| Formula | Symmetry | Case | Functional | Remark | Result | measured |
|---|---|---|---|---|---|---|
| Sn₄Ho₃Li₄ | Immm | - | r²SCAN | - | atomic volume 21.9 Å^3/atom | - |
| Ni4TiGeO8 | F-43m | - | r2SCAN+U+rVV10 | - | atomic volume 10.1 Å^3/atom | - |
| Ni₄ZrGe₂ (201) surface | P4₂/mnm | no spin | r²SCAN | - | specific surface energy 1.92 J/m^2 | - |
| PdTeI | P4₂/mmc | - | r²SCAN | - | G 16 GPa; Young's modulus 41 GPa | - |
| orthorhombic germanium(IV) sulfide | Fdd2 | Brᵢ center | r2SCAN, against HSE06's band edges | relaxed again to a c axis 8% longer than its try's | depth of the donor charge transition level from the CBM 1.90 eV; acceptor energy level EA measured from the top of the valence band 1.70 eV; depth of the deepest CTL from the closest band edge 1.70 eV | - |
| Rh₂CaSi | P6₃/mmc | - | r²SCAN | - | G 62 GPa; Young's modulus 161 GPa | - |
| Ca3Ni4Si4N3 | I4/mmm | (001) surface | learned potential, on a structure that it relaxed and DFT didn't | - | machine-learning force field (MLFF) adsorption energy ΔE_ads of H at a geometry relaxed only with the MLFF 0.04 eV | - |
| Be₂CdTe₃ (010) surface | Fdd2 | - | r2SCAN+rVV10 | - | E_vac − E_CBM (semilocal DFT) 3.11 eV; ionization potential (semilocal DFT) 5.41 eV | - |
| Au₁₅Ag₄₀Pd | P1 | - | r²SCAN | - | atomic volume 17.3 Å^3/atom | - |
| beta-pyrochlore W₂CsO₆ | - | no spin | r2SCAN+rVV10 | - | atomic volume 15.2 Å^3/atom | - |
| CuAl2-type dichromium boride | - | - | r²SCAN | - | atomic volume 9.2 Å^3/atom | volume = 9.67 Å³/atom (diffraction) |
| CaInBr3 | Cmcm | - | r²SCAN | - | E_f -1.70 eV/atom | - |